DFT results

NaLiMg2F6 (space group Amm2, orthorhombic), -1% biaxial strain in the (100) plane
functional: r²SCAN
unit-cell parameter a: 7.283 Å
cell length b: 2.909 Å
c-axis lattice parameter: 9.505 Å
mass density: 3.175 g/cc
average nearest-neighbor distance: 1.996 Å
distance from lithium to the closest atom in its first coordination shell: 1.977 Å

SiSn (space group P6_3mc, hexagonal)
functional: GGA-PBE
single-crystal elastic constant C44: 29.92 GPa
νH: 0.226
empirical-model Hv: 5.634 GPa
aggregate compressional wave velocity VP: 4.910 km s⁻¹
isotropic aggregate VS: 2.921 km s⁻¹
Debye temperature from elastic constants: 317.6 K

TaNb2AsO10 (space group P4mm, tetragonal)
functional: GGA-PBEsol
cell volume per atom: 17 A^3/atom

rock-salt TaC (space group Fm-3m)
functional: GGA-PBE
K0: 330 GPa
expt.: bulk modulus 283 GPa (rock salt, single crystal, from measured single-crystal elastic constants)

Zn2AsI (space group P3m1, trigonal)
functional: DFT-LDA
softest optical mode frequency at q = 0 (negative if unstable): 34.57 cm-1

Mg4ZrHfO8 (space group C2/m, monoclinic)
functional: GGA-PBEsol
Hf-site bond length averaged over the 6 nearest neighbours: 2.076 Å

boron nitride (BN) (space group P6_3/mmc, hexagonal), -1% biaxial strain in the (0001) plane
functional: vdW-DF-cx
energy difference ΔE with respect to the unstrained lattice: 6.350 meV per atom
half-trace of the in-plane stress tensor (compression negative): -11.47 GPa

B2 MgAg (space group Pm-3m, cubic)
functional: GGA-PBEsol
cell volume per atom: 18 A^3/atom
expt.: volume 17.64 Å³/atom (diffraction)

CsRbGe2Br6 (space group Pm, monoclinic)
functional: GGA-PBEsol
first-shell ⟨d⟩ at the Br site: 2.889 Å

HfZr3N4 (space group P-3m1, trigonal), P-3m1 order with 25% unlike pairs
functional: GGA-PBE
electronic DOS in a window of about ±0.4 eV centered on the Fermi energy: 0.274 states/eV per atom
ΔE relative to the P-6m2 configuration: 0.077 meV per atom

BaAl2TiO6 (space group R32, rhombohedral)
functional: GGA-PBEsol
hole eff. mass (directional harmonic avg.): 0.992 m_0

Sn2S3Se (space group Imm2)
functional: GGA-PBEsol
cell volume per atom: 24 A^3/atom

Ba2TiPbO6 (space group P4/mmm)
functional: r²SCAN
hole eff. mass (directional harmonic avg.): 1.327 m_0

TaWNb2P4 (space group Amm2, orthorhombic)
functional: GGA-PBEsol
cell volume per atom: 15 A^3/atom

NiCu3 (space group Pmmm, orthorhombic), on the lattice of PtCu3
functional: DFT-LDA
remark: doubtful
electronic DOS in a window of about ±0.2 eV centered on the Fermi energy: 0.501 states/eV per atom

KMnAs (space group P4/nmm)
functional: GGA-PBEsol
cell volume per atom: 23 A^3/atom

Sn3SSe2 (space group P-3m1, trigonal), on the lattice of Pb3SSe2
functional: GGA-PBE
remark: doubtful
VRH shear modulus G: 26.53 GPa
E_VRH: 63.75 GPa
single-crystal elastic constant C11: 68.84 GPa
single-crystal elastic constant C12: 16.40 GPa
single-crystal elastic constant C13: 21.74 GPa
single-crystal elastic constant C33: 62.71 GPa

KLaRu2O6 (space group P4/mmm), +1.2% shear strain between [110] and [001]
functional: AM05
electronic DOS in a window of about ±0.2 eV centered on the Fermi energy: 0.702 states/eV per atom

Hf2ZrCN2 (space group P3m1)
functional: PET-OMAD-S (machine-learned potential)
cell volume per atom: 12 A^3/atom

HfZr3O8 (space group Pmm2, orthorhombic), -1.2% uniaxial strain along [001]
functional: GGA-PBEsol
energy difference ΔE with respect to the unstrained lattice: 1.740 meV per atom
stress along the uniaxial loading direction (positive for tension): -3.954 GPa

WReS3Se (space group P3m1, trigonal)
functional: DFT-LDA
electronic DOS in a window of about ±0.2 eV centered on the Fermi energy: 0.408 states/eV per atom

InScAl2O6 (space group P2_1/c, monoclinic), +1% biaxial strain in the (001) plane
functional: GGA-PBE
maximum first-shell bond length around oxygen: 1.855 Å
strain along the (001) plane normal: -0.535 %

Sc2CaTiO6 (space group R3, rhombohedral)
functional: GGA-PBE
mass density: 3.741 g/cc
average nearest-neighbor distance: 2.030 Å
unit-cell parameter a: 5.399 Å
c-axis lattice parameter: 14.44 Å
Ti-site bond length averaged over the 6 nearest neighbours: 2.010 Å

AuAg3 (space group Cmmm, orthorhombic)
functional: DFT-LDA
calculated band-gap energy: 0.0 eV